Calculated properties

MACE-MPA-0+D3(BJ) (machine-learned potential) predicts that Al₂GaPAs₂ (space group Imm2) has a V/N of 21.9 Å³ per atom.
TPSS gives Mg₂AsBr (space group P6̄m2) a V/N of 26.3 Å³ per atom.
SevenNet-l3i5 (machine-learned potential) predicts that CdHgTe2 (space group P3m1) has a V/N of 36.8 Å³ per atom.
r²SCAN gives Cd3S2Se (space group Imm2) a V/N of 26.6 Å³ per atom.
PBE predicts that Au₂Pd₂Pt₃Ni (space group Fmm2) has a V/N of 15.7 Å³ per atom.
PBEsol predicts that ordered InP₀.₅Sb₀.₅ (space group R3m) has a V/N of 29.9 Å³ per atom.
PBE gives Ni6MoSi6 (space group P6/mmm) a V/N of 11.9 Å³ per atom.
SevenNet-l3i5 (machine-learned potential) predicts that Al₂CuCoRu₂ (space group P2/m) has a V/N of 12.9 Å³ per atom.
PET-MAD-S 1.6 (machine-learned potential) gives Hf₅ZrN₆ (space group C2/m) a V/N of 11.7 Å³ per atom.
PBE+D3 gives In₃P₂As (space group Cm) a V/N of 27.1 Å³ per atom.
LDA gives anti-NiAs-type NbN a V/N of 10.3 Å³ per atom. Experiment gives it a volume of 10.55 Å³/atom (diffraction).
MACE-MPA-0 (machine-learned potential) gives Ta₃HfSe₈ (space group Pmmm) a V/N of 24.3 Å³ per atom.
optB88-vdW predicts that Co (space group Fm-3m) has a V/N of 10.8 Å³ per atom. When it is measured, the volume is 11.13 Å³/atom (diffraction).
PBE+D3(BJ) predicts that zinc blende CdS (space group F4̄3m) has a V/N of 24.9 Å³ per atom. Experiment gives it a volume of 24.81 Å³/atom (diffraction).
r²SCAN gives vacancy-ordered double perovskite TiRb₂Cl₆ (space group Fm3̄m) a V/N of 27.6 Å³ per atom. Experiment gives it a volume of 27.13 Å³/atom (diffraction).
SevenNet-0+D3(BJ) (machine-learned potential) gives zinc blende InP a V/N of 25.5 Å³ per atom. Measurements on InP (F-43m) find a volume of 25.03 Å³/atom (diffraction).